When NbTiSr2O6 (No. 123) (+0.5% uniaxial strain along [100]) is calculated with PET-MAD-S 1.6 (machine-learned potential), the total energy per atom referenced to zero strain is 0.298 meV atom⁻¹ and the axial stress under uniaxial loading (tensile positive) is 1.513 GPa.
When Al2GaScO6 (No. 146) is calculated with MACE-MPA-0 (machine-learned potential), the Hill shear modulus is 98.56 GPa, the VRH-averaged elastic modulus E is 254.0 GPa, the C11 is 364.7 GPa, the C12 is 156.6 GPa, the C13 is 112.6 GPa and the C33 is 319.9 GPa.
When LiCoO2 (LCO) (No. 186) is calculated with PBE, the D_calc is 4.914 g/cm3, the average nearest-neighbor distance is 1.964 angstrom, the lattice parameter along the a axis is 2.836 angstrom, the c-axis lattice parameter is 9.498 angstrom and the shortest interatomic distance involving Co is 1.927 angstrom. Experiment gives it a = 2.806, c = 9.52 Å (O2). Experiment gives LiCoO2 (layered, R-3m) a density of 5.1 g/cm³ (theoretical density).
When beta-Sn (I41/amd) is calculated with PBEsol, the wavenumber of the lowest-lying optical phonon at the Brillouin zone centre (negative if imaginary) is 42.55 1/cm.
We ran PBEsol on Zn2MgS2Se (No. 156) and found that its ε_s is 9.
We ran PBE on TiSiC2 (P3m1) (+1% biaxial strain in the (0001) plane) and found that its strain perpendicular to the (0001) plane is -1.161 %.
We ran HSE06 on GeSb2O6 (No. 146) (on the lattice of SnSb2O6) and found that its calculated energy band gap is 1.9 eV.
When AsP2 (P21/m) (on the lattice of SbP2) is calculated with LDA, the mean density of states in a window of roughly ±0.2 eV centred on E_F is 0.323 states/eV per atom.
When AlB3N3As (No. 156) is calculated with GFN1-xTB (tight binding), the wavenumber of the lowest-lying optical phonon at the Brillouin zone centre (negative if imaginary) is -43.67 1/cm.
We ran PBE on Bi3AlMn2 (No. 187) (at 9 GPa) and found that its magnetic moment is 0.9 Bohr magnetons per atom.
We ran MACE-MPA-0+D3(BJ) (machine-learned potential) on In8Se7S (Cm) and found that its wavenumber of the lowest-lying optical phonon at the Brillouin zone centre (negative if imaginary) is 17.37 1/cm.
When Sn3MoS8 (No. 166) (-1% biaxial strain in the (0001) plane) is calculated with PET-MAD-S 1.6 (machine-learned potential), the volume per atom is 23 A^3/atom.
When SrSnO3 (strontium stannate) (No. 194) is calculated with PBEsol, the volume per atom is 15 A^3/atom. Experiment gives SrSnO3 (Pnma) a volume of 13.13 Å³/atom (diffraction).
When TaBiSr2O6 (No. 25) is calculated with r2SCAN+rVV10 (remark: doubtful), the hole eff. mass (directional harmonic avg.) is 1.135 m_e.
We ran PBE on rutile-type ZrO2 (P42/mnm) and found that its volume per atom is 13 A^3/atom. When ZrO2 (P21/c) is measured, the volume is 11.72 Å³/atom (diffraction).
When Sn4Pt (No. 68) is calculated with rev-vdW-DF2, the mean density of states in a window of roughly ±0.2 eV centred on E_F is 0.372 states/eV per atom.